{"compound": "Li7Zn4GaN6", "space_group": "C222", "method": "HSE06", "calculated band gap [eV]": 2.42}
{"compound": "In3GaN4", "space_group": "Cm", "method": "HSE06", "calculated band gap [eV]": 1.04}
{"compound": "CdI2-type germanium disulphide", "method": "HSE06", "calculated band gap [eV]": 1.45, "lab value": "GeS2 (amorphous): optical gap 3.15 eV"}
{"compound": "Ga7RhO11F2", "space_group": "C2/m", "method": "HSE06", "calculated band gap [eV]": 3.18}
{"compound": "Sr6Mn2TiGe3O18", "space_group": "Pmmm", "method": "r2SCAN", "calculated band gap [eV]": 1.01}
{"compound": "RbCu2PaS4", "space_group": "C2/m", "method": "HSE06", "calculated band gap [eV]": 1.89}
{"compound": "Cd3I5", "space_group": "C2/m", "method": "r2SCANh", "calculated band gap [eV]": 2.86}
{"compound": "CaTi4Sn3O12", "space_group": "Pmmn", "method": "r2SCAN", "calculated band gap [eV]": 1.99}
{"compound": "CsGaSe2-mC16", "method": "r2SCAN+rVV10", "calculated band gap [eV]": 2.91}
{"compound": "La8Sn3BiON2F", "space_group": "P21", "method": "r2SCAN", "calculated band gap [eV]": 0.06}
{"compound": "NiIrGe3", "space_group": "Pnma", "method": "r2SCAN", "calculated band gap [eV]": 0.00}
{"compound": "Hf2TaTe2", "space_group": "I4/mmm", "method": "r2SCAN+rVV10", "calculated band gap [eV]": 0.00}
{"compound": "Li2Sc3Ti4N9", "space_group": "C2/m", "method": "HSE06", "calculated band gap [eV]": 1.01}
{"compound": "Sr10Ca2Al14O32Te", "space_group": "I-4", "method": "HSE06", "calculated band gap [eV]": 2.51}
{"compound": "NaBiF6", "space_group": "R-3", "method": "HSE06", "calculated band gap [eV]": 5.59}
{"compound": "Ac4FeAl3O12", "space_group": "Im-3m", "method": "HSE06", "calculated band gap [eV]": 3.86}
{"compound": "Ca2Pb2Mg2WTeO12", "space_group": "P1", "method": "HSE06", "calculated band gap [eV]": 3.92}
{"compound": "InSe2", "space_group": "C2/m", "method": "DD-RSH-CAM with spin-orbit coupling", "calculated band gap [eV]": 1.02}
{"compound": "KV6Si8O24", "space_group": "C2/m", "method": "r2SCAN", "calculated band gap [eV]": 0.00}
{"compound": "Ag2Al2Te3S", "space_group": "C2", "method": "HSE06", "calculated band gap [eV]": 2.16}
{"compound": "YAl2C2", "space_group": "P6_3/mmc", "method": "r2SCAN", "calculated band gap [eV]": 0.60}
{"compound": "niobium disilicide", "space_group": "C222", "method": "r2SCAN", "calculated band gap [eV]": 0.00, "lab value": "NbSi2 (P6222): band gap 0 eV (a metal, no gap)"}
{"compound": "LiBaLaWO6", "space_group": "P31c", "method": "HSE06", "calculated band gap [eV]": 5.00}
{"compound": "PtGeTe", "space_group": "Pca2_1", "method": "HSE06", "calculated band gap [eV]": 0.35}